Calculated properties

* intermetallic MoRu in C2, #5: r²SCAN lattice constant a 8.281 Å, lattice constant b 4.811 Å, lattice constant c 5.183 Å, density 11.17 g/cm³, mean distance to the nearest neighbour 2.632 Å, β of the conventional cell 121.7 °
* α-vanadium pentoxide in Pmmn, #59, vanadium-site Sb, sublattice concentration 1/8: optB88-vdW (remark: doubtful: it includes the strain energy of another functional's geometry) substitution energy 4.8 eV
* YAlGeO5 in Pbam, F substituting for O (next to 2 Ge), 1 in 20: HSE06 computed widest gap near the Fermi level 3.926 eV, computed gap between filled and empty levels 0.642 eV, net spin moment of the cell 1 μB, largest spin moment on one atom 0.147 μB
* monoclinic barium carbonate in P2₁/m, #11, neutral C vacancy, pure-element reservoirs, 40-atom supercell: MACE-MPA-0 (machine-learned potential) formation energy 6.6 eV
* Mg2GeSiO6 in P21/c: PBEsol transverse speed of sound in a polycrystal 5.456 km/s, elastic Debye temperature 875.1 K
* intermetallic Nb₆PtAl in Pm3̄, #200: HSE06 density of states within about 0.4 eV of the Fermi level 0.896 states/eV per atom
* Co2Ni5RuGe2Si6 in P1: MACE-MPA-0 (machine-learned potential) formation energy -0.4 eV/atom
* InGaTe in P3m1, (11-20) surface, 8.3 Å film: PBEsol work function 3.9 eV
* Ga6PAs3Sb2 in C222, neutral O interstitial, 24-atom cell, from the pure elements: LDA (remark: doubtful: it includes the strain energy of another functional's geometry) formation energy -2.0 eV
* TiRu₄Si₂Ge in Pmmm, #47: LDA (remark: doubtful: it includes the strain energy of another functional's geometry) energy of mixing from TiRu4Si3 and TiRu4Ge3 in the Pmmm structure 10.30 meV/atom
* Ba₄Ru₃O₁₀ (barium ruthenium oxide) in Cmce, #64: r2SCAN+rVV10 density of states within about 0.4 eV of the Fermi level 0.325 states/eV per atom, spin polarisation near the Fermi level -54.35 %, largest spin moment on one atom 1.070 μB [expt.: ordered moment = 1 μB (for Ru, neutron powder diffraction)]
* intermetallic Co₆Ni₃Cu in Amm2, #38: PBEsol volume 10 Å³/atom